Computed values

We ran r2SCAN on Ba₂MnAlN₃ in P1̄ and found that its atomic volume is 17.0 Å^3/atom.

When Y₂Cu₃ in Cmce is calculated with r2SCAN, the atomic volume is 18.9 Å^3/atom.

When Mn2SnSiO6 in P-1 is calculated with r2SCAN+U+rVV10, the atomic volume is 11.9 Å^3/atom.

We ran r2SCAN on Sn₅Ge₄ in P3̄m1 and found that its atomic volume is 29.5 Å^3/atom.

We ran r2SCAN on SrZn₂MoN₄ in P2₁2₁2₁ and found that its atomic volume is 14.0 Å^3/atom.

When NaCrP₂S₆ in Fdd2 is calculated with r2SCAN, the atomic volume is 23.7 Å^3/atom.

We ran r2SCAN on CaTcSiO5 in C2/c and found that its atomic volume is 11.8 Å^3/atom.

When R-MnO₂ is calculated with r2SCAN, the atomic volume is 9.9 Å^3/atom. In the lab, it shows a volume of 9.96 Å³/atom (diffraction).

We ran r2SCAN on Sc₅MgSi in Cmcm and found that its atomic volume is 22.9 Å^3/atom.

When Ni₃GeS₅ in P2₁/m is calculated with r2SCAN+rVV10, the atomic volume is 17.2 Å^3/atom.

When Zn₂ZrS₄ in P3m1 is calculated with r2SCAN+rVV10, the atomic volume is 20.8 Å^3/atom.

We ran r2SCAN+rVV10 on Cs2TlNiICl5 in I4/mmm and found that its atomic volume is 30.3 Å^3/atom.

We ran r2SCAN+rVV10 on Ag₂RhSiSe₅ in P1̄ and found that its atomic volume is 22.8 Å^3/atom.

We ran r2SCAN+rVV10 on K4Cr4Te7Se in R3m and found that its atomic volume is 27.9 Å^3/atom.

We ran r2SCAN on SrMn₃HfN₅ in R3m and found that its atomic volume is 11.2 Å^3/atom.

When Co₂CuGe₃ in Pnma is calculated with r2SCAN, the atomic volume is 13.4 Å^3/atom.

We ran r2SCAN on TiNi in P2/m (no spin) and found that its atomic volume is 13.2 Å^3/atom. Measurements on TiNi (P21/m) find a volume of 13.70 Å³/atom (diffraction).

We ran r2SCAN+rVV10 on TiGeO₃ in R3̄ and found that its atomic volume is 13.8 Å^3/atom.

We ran r2SCAN+rVV10 on Ge₃Se₇ in R3̄m and found that its atomic volume is 23.9 Å^3/atom.

When I-Cu₂WS₄ is calculated with r2SCAN+rVV10, the atomic volume is 21.0 Å^3/atom.

When Mg₅P₂Te₂ in P2₁/m is calculated with r2SCAN+rVV10, the atomic volume is 25.0 Å^3/atom.

We ran r2SCAN on ScGa₂N₃ in Imm2 and found that its atomic volume is 11.4 Å^3/atom.

When Fe₃Ti₂N₃ in I4/mmm is calculated with r2SCAN, the atomic volume is 10.2 Å^3/atom.

When CaBi₂ZrS₆ in Fdd2 is calculated with r2SCAN, the atomic volume is 27.0 Å^3/atom.